Computed values

Formula & Space group & System & Functional & Remark & Result & experiment \\
\hline
LiCa3MgB3N6 & R-3m & - & DFT-PBEsol & doubtful: the cell and its end members may not have kept one structure & energy of mixing from LiCa4B3N6 and LiMg4B3N6 in the Im-3m structure -6.014 meV/atom & - \\
Al4AsP2Sb & Pm & - & DFT-PBE & - & lattice constant a 7.026 Å; lattice constant b 4.058 Å; lattice constant c 7.038 Å; β of the conventional cell 109.4 ° & - \\
hexagonal cesium cadmium bromide(10-10) slab & - & 19.8-Å-thick slab & HSE06@PBE & - & ionization energy 6.53 eV & - \\
Cs2NaInCl6 & Fm-3m & (110) surface, 14.8 Å film & DFT-PBE & doubtful: it includes the strain energy of another functional's geometry & surface energy 0.17 J/m2 & - \\
GeO8SiSn2 & Immm & - & MACE-MPA-0 (machine-learned potential) & - & volume 10.7 Å³/atom & - \\
Be2CCaS(11-20) slab & P3m1 & 5.1-Å-thick slab & DFT-PBEsol & - & electron affinity 2.15 eV & - \\
MoSeTe & P-6m2 & Br substituting for Se, 1 in 8 & DFT (LDA) & - & substitution energy 0.77 eV & - \\
Ta2O5 & Cmmm & N substituting for O (site 2 of 3), 2% N & DFT-PBE & - & net spin moment of the cell 1 μB; largest spin moment on one atom 0.509 μB & - \\
Cl11Cs4GeISn & Cm & - & PET-OMAD-S (machine-learned potential) & - & energy of formation -1.49 eV/atom & - \\
MgHg4S5 & I-4m2 & (100) surface, 8.3 Å film & DFT-PBEsol & - & ionization energy 5.68 eV & - \\
BiKPb & Imma & - & DFT (LDA) & doubtful: the k-mesh, or the interpolation on it, may be too coarse & density of states within about 0.4 eV of the Fermi level 0.420 states/eV per atom & - \\
Mg8SSe4Te3 & R-3m & - & PET-OMAD-S (machine-learned potential) & - & elastic constant C44 39.18 GPa; highest zone-centre vibration of the computed cell 318.1 cm⁻¹; energy of mixing from Mg2SSe and Mg2TeSe in the R-3m structure 25.95 meV/atom; Poisson's ratio (Hill average) 0.239; longitudinal speed of sound in a polycrystal 4.967 km/s; transverse speed of sound in a polycrystal 2.907 km/s & - \\
Co3NiSi8 & Cmmm & neutral cobalt vacancy (site 1 of 2), 24-atom supercell, referenced to the pure elements & DFT (r2SCAN) & - & defect formation energy 2.71 eV & - \\
half-Heusler PtSbSc & - & scandium-site zirconium, 1 out of 16 & PET-OMAD-S (machine-learned potential) & - & substitution energy 0.57 eV & - \\
C2SiTi(10-10) slab & P6_3mc & 5.5-Å-thick slab & DFT-PBE & - & mean distance to the nearest neighbour 1.862 Å; distance between the film's outermost nuclei 5.077 Å; shortest distance between two atoms 1.810 Å & - \\
PtAl & - & (110) film, about 13 Å thick, with Mn for the outermost Al & DFT-PBEsol & - & net moment 0.70 μB/atom & - \\
wurtzite cadmium telluride & P6_3mc & - & DFT-PBE & - & volume 36.3 Å³/atom & CdTe (F-43m): volume 34.01 Å³/atom (diffraction) \\
MgCuAs & P4/nmm & Pt substituting for Cu, 1 in 8 & vdW-DF-cx & doubtful: it includes the strain energy of another functional's geometry & substitution energy -0.41 eV & - \\
AlInN3Y(11-20) slab & P3m1 & 6.5-Å-thick slab & DFT (r2SCAN) & - & calculated band gap 0.25 eV & - \\
rocksalt tantalum carbide(110) slab & - & 14.3-Å-thick slab & SCAN & - & work function 4.09 eV & TaC (Fm-3m): work function 3.7 eV (vacuum work function) \\
β-tungsten diphosphide & - & - & SevenNet-l3i5 (machine-learned potential) & - & volume 14.9 Å³/atom & volume 14.64 Å³/atom (diffraction) \\
low quartz (silica) & - & (0001) surface plane, 9.1-Å-thick slab & rigid-ion Morse (force field) & - & surface energy 2.58 J/m2 & SiO2 (quartz, P3121): mean surface energy 0.78 J/m² (powder) \\
Al2CoRu & P4/mmm & - & SevenNet-0 (machine-learned potential) & - & volume 12.7 Å³/atom & - \\
O8Si2SnTi & P3m1 & - & DFT (r2SCAN) & - & density 2.270 g/cm³; mean distance to the nearest neighbour 1.651 Å; lattice constant a 5.666 Å; lattice constant c 9.227 Å; mean distance from Si to its 4 nearest neighbours 1.614 Å; mean distance from Sn to its 4 nearest neighbours 1.897 Å & - \\